formula & symmetry & case & functional & remark & result & measured \\
\hline
Mg$_4$In$_5$Ga intermetallic & P$\bar{1}$, No. 2 & neutral indium-on-magnesium antisite (next to 1 Ga, 8 In and 3 Mg), pure-element reservoirs, 30-atom supercell & HSE06 & doubtful: it includes the strain energy of another functional's geometry & formation energy 0.31 eV & - \\
V$_5$W$_4$Ru intermetallic & P4/mmm, No. 123 & - & SevenNet-0 (machine-learned potential) & - & incompressibility 233 GPa & - \\
Hf$_2$Zr$_2$S$_7$Te & Pm, No. 6 & chlorine incorporated on the sulfur sublattice (site 3 of 7), site fraction 1/14 & rVV10 & - & mean density of states in a window of roughly ±0.4 eV centred on E$_F$ 0.297 states/eV per atom & - \\
ZrTiTe$_3$ (zirconium titanium telluride) & P2$_1$/m, No. 11 & (010) facet, 7.6 Å thick layer & HSE06 & doubtful: this k-mesh is coarse for a metal & electron affinity (EA) 4.49 eV & - \\
CaScHf$_2$N$_4$ (calcium scandium hafnium nitride) & Imma, No. 74 & (110) facet, 4.6 Å thick layer & PBEsol & - & γ$_{surf}$ 1.38 J/m2 & - \\
Mg$_3$Au$_2$In intermetallic & P4/mmm, No. 123 & (101) facet, 12.5 Å thick layer & HSE06 & - & mean density of states in a window of roughly ±0.2 eV centred on E$_F$ 0.289 states/eV per atom & - \\
Nb$_2$AlC MAX phase & - & molybdenum incorporated on the aluminum sublattice, site fraction 1/8 & HSE06 & doubtful: it includes the strain energy of another functional's geometry & substitution energy E$_{sub}$ 2.07 eV & - \\
La$_2$Zn$_2$SiGe & C2/m, No. 12 & - & PET-OMAD-S (machine-learned potential) & - & S-wave velocity of the polycrystalline material 2.701 km s⁻¹; Debye temperature derived from elastic moduli 318.2 K & - \\
Li$_2$CaI$_4$ (lithium calcium iodide) & C2/m, No. 12 & (110) facet, 13.0 Å thick layer & HISS+SOC & - & calculated band gap 5.13 eV & - \\
B1 gallium nitride & - & beryllium incorporated on the gallium sublattice, site fraction 1/27 & r2SCAN+SOC & - & calculated largest energy gap near the Fermi level 1.366 eV; calculated occupied-unoccupied gap 0.000 eV & undoped GaN (wurtzite, P63mc): band gap 3.4 eV (optical) \\
Ca$_2$CdBi$_2$ intermetallic & Cmc2$_1$, No. 36 & (100) facet, 9.5 Å thick layer & PBEsol+D3(BJ) & doubtful: it includes the strain energy of another functional's geometry & γ$_{surf}$ 1.00 J/m2 & - \\
Sc$_3$Cu$_2$Zn intermetallic & P4/mmm, No. 123 & mercury incorporated on the zinc sublattice, site fraction 1/4 & PBEsol & - & substitution energy E$_{sub}$ -0.29 eV & - \\
VRu4Ge3 & I4/mmm & (100) surface, 10.6 Å film & HSE06 & - & vacuum work function 4.70 eV & - \\
MoCr$_3$Rh$_4$ intermetallic & I4/mmm, No. 139 & (100) facet, 7.5 Å thick layer & r2SCAN & not the ground state; doubtful & vacuum work function 4.61 eV & - \\
Zr2CoGe & P21/m & - & r2SCAN & - & mean density of states in a window of roughly ±0.2 eV centred on E$_F$ 0.912 states/eV per atom & - \\
LaPd2GeSb & P4/nmm & (110) surface, 8.9 Å film & mBEEF & - & vacuum work function 4.19 eV & - \\
Ba2Ag & P31m & Zn substituting for Ag (site 1 of 2), 1 in 9 & r2SCAN & - & substitution energy E$_{sub}$ 0.14 eV & - \\
Zr$_3$Nb$_2$Sn$_3$ intermetallic & P6$_3$/mcm, No. 193 & neutral native tin interstitial, pure-element reservoirs, 32-atom supercell & LAK & doubtful: it includes the strain energy of another functional's geometry & formation energy 1.26 eV & - \\
Ag$_{14}$GaGe (silver gallium germanide) & Amm2, No. 38 & neutral native gallium interstitial, periodic cell with 32 atoms & HSE06 & - & mean density of states in a window of roughly ±0.4 eV centred on E$_F$ 0.217 states/eV per atom & - \\
Sr$_3$LaTa$_2$Fe$_2$O$_{12}$ & P1, No. 1 & fluorine incorporated on the oxygen sublattice (site 3 of 12), 8.33% F doping & PBEsol+DMFT & - & max. long-lived d moment (PM state) 3.836 Bohr magnetons; maximum instantaneous local moment of a d shell 3.860 Bohr magnetons & - \\
TaMnGa2 & P4/mmm & neutral Mn-on-Ga antisite, 32-atom cell & r2SCAN & doubtful & total spin moment m$_s$ of the cell 29.54 Bohr magnetons & - \\
CaZnPtGe2 & I-4m2 & (100) surface, 6.2 Å film & r2SCAN+SOC & - & calculated band gap 0.00 eV & - \\
IrAl3 & Pnma & In substituting for Al (site 1 of 2), 1 in 24 & BEEF-vdW & - & mean density of states in a window of roughly ±0.4 eV centred on E$_F$ 0.275 states/eV per atom & - \\
FeCo$_2$Pt intermetallic & P4/mmm, No. 123 & neutral cobalt-on-iron antisite, periodic cell with 32 atoms & r2SCAN & - & mean outward relaxation of the nearest neighbours around the defect -0.020 Å; maximum host-atom displacement 0.043 Å & - \\
lead zirconate & Imma, No. 74 & gallium incorporated on the lead sublattice, site fraction 1/8 & HSE06 & doubtful: differences from other cells or methods may come from unequal k-meshes, smearings or other settings & maximum local spin moment 0.174 Bohr magnetons & - \\
SrAu6Ga4 & P-6m2 & neutral Ga vacancy (8-fold site), 33-atom cell & PBEsol & - & mean density of states in a window of roughly ±0.4 eV centred on E$_F$ 0.358 states/eV per atom & - \\
MgTiZn6 & P4/mmm & neutral Mg vacancy, 32-atom cell, from the pure elements & r2SCAN & - & formation energy 1.05 eV & - \\
Mg$_2$HfZn$_3$ intermetallic & P4/mmm, No. 123 & (101) facet, 12.0 Å thick layer & r2SCAN+D3(BJ)-ATM+SOC & - & vacuum work function 4.03 eV & - \\
NbSi7C8 & P-4m2 & - & optB88-vdW & - & mean density of states in a window of roughly ±0.4 eV centred on E$_F$ 0.271 states/eV per atom & - \\
BaCaCu$_2$Si$_2$ (barium calcium copper silicide) & P$\bar{3}$m1, No. 164 & (11$\bar{2}$0) facet, 6.1 Å thick layer & r2SCAN & - & mean density of states in a window of roughly ±0.2 eV centred on E$_F$ 0.701 states/eV per atom & - \\
Ni$_6$InSb (nickel indium antimonide) & P$\bar{6}$m2, No. 187 & neutral indium-on-nickel antisite (site 1 of 2), periodic cell with 24 atoms & rMS-RPBEl & - & mean density of states in a window of roughly ±0.4 eV centred on E$_F$ 0.725 states/eV per atom & - \\
Ca$_2$Ga$_2$O$_5$ (calcium gallium oxide) & Ima2, No. 46 & lead incorporated on the calcium sublattice, site fraction 1/8 & HSE06 & - & unit-cell edge length a 14.66 Å; unit-cell parameter b 5.600 Å; lattice constant c 5.394 Å; average of the 7 shortest interatomic distances from the doping site 2.577 Å; atomic volume change ΔΩ/Ω$_0$ 1.629 % & - \\